Calculated properties

## O3-NaRhO₂
GGA-PBEsol results
electron effective mass m*: 0.85 m₀

## cristobalite-type BAsO4 [I-4], at 10 GPa
mBJ results
electron effective mass m*: 0.81 m₀

## cubic BeHg₃S₄ [No. 215]
GGA-PBE results
electron effective mass m*: 0.09 m₀

## tetragonal rutile SnO₂, under an applied pressure of 12 GPa
revPBE+D3 results
electron effective mass m*: 0.17 m₀
observed: SnO2 (P42/mnm) at ambient pressure: electron mass 0.3 m_e (density-of-states)

## YScInN3 [P3m1]
PBE+SOC results
electron effective mass m*: 0.47 m₀

## tetragonal Na₂HgS₂ [No. 139]
PBEsol+D3 results
electron effective mass m*: 0.34 m₀

## trigonal BeCdSSe [No. 156], (0001) plane strained biaxially by -2.25%
revPBE results
electron effective mass m*: 0.16 m₀

## anatase TiO2 [I41/amd], at 7.5 GPa
r2SCAN meta-GGA results
electron effective mass m*: 0.58 m₀
observed: TiO2 (anatase, I41/amd) at ambient pressure: electron mass 1 m_e (single crystal)

## Cs2GeH6 [Fm-3m]
DFT-LDA results
electron effective mass m*: 0.39 m₀

## tetragonal Bi₂O₂Se [No. 139]
GGA-PBE results
electron effective mass m*: 0.17 m₀
observed: electron mass 0.14 m_e (body-centred tetragonal, single crystal, in the basal plane, 10 K, ARPES)

## wurtzite CdSe [P63mc]
GLLB-SC results
electron effective mass m*: 0.10 m₀
observed: electron mass 0.13 m_e (mean value)

## Na3As-type Li₃P, (112̄0) plane strained biaxially by +0.5%
GGA-PBE results
electron effective mass m*: 0.30 m₀

## rhombohedral ordered Ge₀.₅Si₀.₅C [No. 160], (0001) plane strained biaxially by +0.8%
SCAN results
electron effective mass m*: 0.31 m₀

## cubic Rb₂Se, (001) plane strained biaxially by -1.5%
r2SCAN meta-GGA results
electron effective mass m*: 0.33 m₀

## CdTe, (001) plane strained biaxially by +1.5%, remaining dimensions unchanged
SCAN results
electron effective mass m*: 0.07 m₀
observed: unstrained CdTe (F-43m): electron mass 0.11 m_e (298 K)

## smithsonite (ZnCO₃)
MS2 results
electron effective mass m*: 0.67 m₀

## Na2O [Fm-3m], at 5 GPa
mBJ results
electron effective mass m*: 0.55 m₀

## cubic Na₂Se [No. 225], constrained to the Na₂S lattice
r2SCAN meta-GGA results
electron effective mass m*: 0.26 m₀

## 2H-SnS₂, (0001) plane strained biaxially by -0.5%
LDA (VWN) results
electron effective mass m*: 0.36 m₀

## cubic BN [No. 216]
mBJ results
electron effective mass m*: 0.40 m₀

## beta-SiC, (110) plane strained biaxially by +1.5%
RPBE results
electron effective mass m*: 0.30 m₀
observed: unstrained SiC (zincblende, F-43m): electron mass 0.31 m_e

## Ga2AlP2Sb [I-4m2]
DFT-LDA results
electron effective mass m*: 0.10 m₀

## tetragonal YInN₂ [No. 115]
GGA-PBE results
electron effective mass m*: 0.21 m₀

## trigonal SrAlGeH [No. 156], (0001) plane strained biaxially by +2%, remaining dimensions unchanged
GGA-PBE results
electron effective mass m*: 0.22 m₀

## cubic Li₃Sb [No. 225], (001) plane strained biaxially by +1.6%
PBEsol+D3(BJ) results
electron effective mass m*: 0.36 m₀

## trigonal ScGaAlN₃ [No. 156], constrained to the ScInAlN₃ lattice
r2SCAN meta-GGA results
electron effective mass m*: 0.51 m₀

## tetragonal ordered Sn₀.₅Si₀.₅O₂ [No. 82]
r2SCAN meta-GGA results
electron effective mass m*: 0.59 m₀

## SrGaSnH [P3m1]
LAK results
remark: doubtful
electron effective mass m*: 0.36 m₀

## cubic ZnS, under an applied pressure of 3 GPa
AM05 results
electron effective mass m*: 0.18 m₀
observed: ZnS (cubic, F-43m) at ambient pressure: electron mass 0.34 m_e

## zircon LuVO₄
r2SCAN meta-GGA results
electron effective mass m*: 1.17 m₀

## rhombohedral BeZnSe₂ [No. 160], (0001) plane strained biaxially by +1.5%, remaining dimensions unchanged
GGA-PBEsol results
electron effective mass m*: 0.15 m₀

## orthorhombic ordered Sc₀.₅In₀.₂₅Al₀.₂₅N [No. 65]
mBJ results
remark: doubtful
electron effective mass m*: 0.45 m₀